| crystal | symmetry | system | functional | remark | atomic volume [Å3/atom] | observed |
|---|---|---|---|---|---|---|
| BeTe | F$\bar{4}$3m | - | MS2 | - | 22.2 | - |
| ordered Mg$_{0.25}$Zn$_{0.75}$Te | I$\bar{4}$2m | - | PET-MAD-S 1.6 (machine-learned potential) | - | 29.7 | - |
| layered alpha-AlLiO$_{2}$ | - | -1.5% uniaxial strain along [0001] | GGA-PBEsol | - | 8.0 | unstrained AlLiO2 (P41212): volume = 10.43 Å³/atom (345 K, diffraction) |
| wurtzite AlN | - | at 8 GPa | GGA-PBEsol | - | 10.1 | AlN (P63mc) at ambient pressure: volume = 10.43 Å³/atom (diffraction) |
| Cu$_{5}$Ca | P6/mmm | - | r²SCAN | - | 14.7 | - |
| AgCo$_{2}$Ta | P4/mmm | - | GGA-PBE | - | 13.6 | - |
| rock-salt TiN | Fm$\bar{3}$m | +2% uniaxial strain along [111] | RPBE | - | 9.9 | unstrained TiN (Fm-3m): volume = 9.51 Å³/atom (diffraction) |
| ScYN$_{2}$ | P3m1 | - | MACE-MPA-0 (machine-learned potential) | doubtful | 15.4 | - |
| Ba3SrS4 | Pm-3m | - | r²SCAN | - | 32.1 | - |
| graphite (C) | P6$_{3}$/mmc | +1% biaxial strain in the (0001) plane | GFN1-xTB (tight binding) | - | 8.7 | unstrained C (P63/mmc): volume = 8.82 Å³/atom (diffraction) |
| A15 Mo$_{3}$Si | - | - | DFT-LDA | - | 14.1 | volume = 14.64 Å³/atom (diffraction) |
| cubic ReO3 | Pm-3m | - | GGA-PBEsol | - | 13.4 | volume = 13.02 Å³/atom (diffraction) |
| NiPtAl2 | P4/mmm | - | PET-OMAD-S (machine-learned potential) | - | 13.1 | - |
| 3C-SiC | F-43m | -0.5% biaxial strain in the (001) plane | GGA-PBE | - | 10.4 | unstrained SiC (F-43m): volume = 10.35 Å³/atom (diffraction) |
| AuAg2Sb | P3m1 | - | DFT-LDA | - | 18.7 | - |
| Al$_{4}$PtNi$_{3}$ | Im$\bar{3}$m | - | EAM (force field) | - | 13.4 | - |
| A15 IrNb$_{3}$ | - | - | GGA-PBEsol | - | 16.7 | volume = 16.89 Å³/atom (diffraction) |
| H$_{2}$CdO$_{2}$ | P$\bar{3}$m1 | - | PET-OMAD-S+D3(BJ) (machine-learned potential) | - | 9.4 | H2CdO2 (Cm): volume = 9.85 Å³/atom (diffraction) |
| VYO$_{4}$ | I4$_{1}$/amd | - | PW91 | - | 13.6 | volume = 13.28 Å³/atom (diffraction) |
| antifluorite Mg$_{2}$Si | - | -0.8% biaxial strain in the (001) plane | DFT-LDA | - | 20.2 | unstrained Mg2Si (Fm-3m): volume = 21.34 Å³/atom (diffraction) |
| phi-In$_{2}$Ag | - | at 2 GPa | GGA-PBEsol | - | 21.2 | In2Ag (I4/mcm) at ambient pressure: volume = 22.17 Å³/atom (diffraction) |
| LiBGeS4 | I-4 | - | PET-OMat-S+D3(BJ) (machine-learned potential) | - | 18.5 | - |
| alpha-Sn | Fd-3m | -1.5% biaxial strain in the (001) plane | GGA-PBEsol | - | 34.5 | unstrained Sn (Fd-3m): volume = 34.19 Å³/atom (diffraction) |
| TaWMoP3 | P3m1 | - | PET-OMat-S (machine-learned potential) | - | 15.0 | - |